[PBE+D3(BJ)] ordered WTaS1.5Se2.5 (P3m1): formation energy = -0.81 eV per atom
[DFT-PBEsol] ordered InAs0.5Sb0.5 (Pmm2): formation energy = -0.11 eV per atom
[DFT-PBEsol] MnP-type palladium monogermanide (Pnma): formation energy = -0.50 eV per atom
[DFT (LDA)] ordered In0.4Ga0.4Al0.2N (Imm2) (remark: doubtful: it includes the strain energy of another functional's geometry): formation energy = -0.72 eV per atom
[DFT (LDA)] VNbO4 (Cmmm) (remark: doubtful: it includes the strain energy of another functional's geometry): formation energy = -2.83 eV per atom
[PW91] La4Mn3FeSi4 (Pmm2) (remark: doubtful: it includes the strain energy of another functional's geometry): formation energy = -0.47 eV per atom
[revTPSS] Ni2Ge (P63/mmc): formation energy = -0.38 eV per atom; vs experiment: Ni2Ge (Pnma): formation enthalpy -26.3 kcal/mol (298 K)
[PET-OMAD-S (machine-learned potential)] Ti3MoSi8 (P2/m): formation energy = -0.51 eV per atom
[DFT-PBEsol] MgCd2Te3 (P3m1): formation energy = -0.53 eV per atom
[DFT (LDA)] ilmenite-type MgGeO3 (R-3) (remark: doubtful: it includes the strain energy of another functional's geometry): formation energy = -2.39 eV per atom; vs experiment: MgGeO3 (phase not stated): formation enthalpy -1208.3 kJ/mol (298 K)
[SCAN] Li2CdSi (P-6m2): formation energy = 0.31 eV per atom
[DFT-PBE] Ag6InSn (P4/mmm): formation energy = -0.02 eV per atom
[SevenNet-l3i5 (machine-learned potential)] AgMo3 (Cmmm): formation energy = 0.23 eV per atom
[DFT (LDA)] WMnS2Se2 (P3m1) (remark: doubtful: it includes the strain energy of another functional's geometry): formation energy = -0.64 eV per atom
[DFT-PBE] Sr3FeWO7 (I4mm): formation energy = -2.38 eV per atom
[DFT (LDA)] SnCdO2 (Cm): formation energy = -1.13 eV per atom
[rSCAN] ordered AlAs0.5Sb0.5 (P-4m2): formation energy = -0.42 eV per atom
[SevenNet-0 (machine-learned potential)] LuGaO3 (P63/mmc): formation energy = -2.82 eV per atom
[DFT-PBEsol] CaPt3O6 (Cmmm): formation energy = -1.14 eV per atom
[PW91] ordered Sn0.375Si0.625 (Amm2) (remark: doubtful: it includes the strain energy of another functional's geometry): formation energy = 0.17 eV per atom
[DFT (LDA)] Sn4As3 (R-3m) (remark: doubtful: it includes the strain energy of another functional's geometry): formation energy = -0.10 eV per atom
[DFT-PBE] cubic SrRuO3 (Pm-3m) (remark: not the ground state): formation energy = -1.78 eV per atom
[DFT-PBEsol] LuYTa2O8 (C2): formation energy = -3.31 eV per atom
[DFT-PBE] ordered Si0.5Sn0.5 (P63/mmc): formation energy = 0.45 eV per atom
[DFT-PBEsol] ordered Si2.5Ge0.5N4 (Cc) (remark: doubtful: it includes the strain energy of another functional's geometry): formation energy = -1.08 eV per atom
[DFT-r2SCAN] SnMoO5 (Pm) (remark: doubtful: it includes the strain energy of another functional's geometry): formation energy = -1.83 eV per atom
[DFT-PBE] CZTS (I-4): formation energy = -0.46 eV per atom; vs experiment: formation enthalpy -467.6 kJ/mol, or -0.6058 eV/atom
[DFT-PBE] CsCl-type AgLi: formation energy = -0.23 eV per atom
[DFT-PBE] Al4Sb2AsP (P-42m): formation energy = -0.31 eV per atom
[SCAN] IrPt3Si4 (Pm) (remark: doubtful: it includes the strain energy of another functional's geometry): formation energy = -0.84 eV per atom
[DFT (LDA)] strontium magnesium fluoride (Pmn21): formation energy = -4.03 eV per atom
[SevenNet-0+D3(BJ) (machine-learned potential)] ordered Hf0.25Zr0.5Ti0.25O2 (I-42m): formation energy = -3.39 eV per atom